{"formula": "NiFeMn4B4", "sg": "No. 12", "xc": "GGA-PBEsol", "formation energy from the elements [eV/atom]": -0.38}
{"formula": "TaCa3O4", "sg": "No. 221", "xc": "GGA-PBE", "remark": "doubtful", "density of states within about 0.4 eV of the Fermi energy [states/eV per atom]": 0.329}
{"formula": "zinc sulphide (ZnS)", "sg": "No. 216", "case": "constrained to the ZnSe lattice", "xc": "PET-MAD-S 1.6 (machine-learned potential)", "remark": "without LO-TO splitting", "highest optical phonon frequency at Γ [cm⁻¹]": 212, "experimental value": "unstrained ZnS (F-43m): highest zone-centre phonon 277 cm⁻¹ (Raman scattering at room temperature)"}
{"formula": "Zn4SiS6", "sg": "No. 9", "xc": "mBJ", "conduction-band effective mass [m0]": 0.35}